Computed values

CsAgF4 (cesium tetrafluoroargentate(III)) (P4/mmm, #123); DFT-PBEsol; V/N: 18.4 Å^3/atom
Rb2LaReN4 (I-4, #82); DFT (r2SCAN); V/N: 21.5 Å^3/atom
MgTlO6Br (P312, #149); WC; V/N: 11.7 Å^3/atom
V3Mo13 (Amm2, #38); DFT (r2SCAN); V/N: 15.2 Å^3/atom
IrCoNi2Al4 (Amm2, #38); PET-OMat-S (machine-learned potential); V/N: 12.4 Å^3/atom
CaPdAg (Imma, #74); SevenNet-0 (machine-learned potential); V/N: 20.4 Å^3/atom
ordered Ge0.125Si0.875 (P-4m2, #115); SevenNet-0 (machine-learned potential); V/N: 20.8 Å^3/atom
FePtPdNi5 (P4/mmm); DFT-PBEsol; V/N: 11.7 Å^3/atom
K3SbBr6 (Fm-3m, #225); DFT-PBEsol; V/N: 39.0 Å^3/atom
ordered Ba0.5Sr0.5IrO3 (P3m1, #156); mBEEF; V/N: 14.6 Å^3/atom
CuCoP2O7 (C2, #5), at p = 8 GPa; DFT (r2SCAN); V/N: 10.2 Å^3/atom; vs measured: CuCoP2O7 (P1) at ambient pressure: volume 10.79 Å³/atom (293 K, diffraction)
Ti5Ru6 (Immm, #71), +1% isotropic strain within the (100) plane; PET-OMAD-S (machine-learned potential); V/N: 14.8 Å^3/atom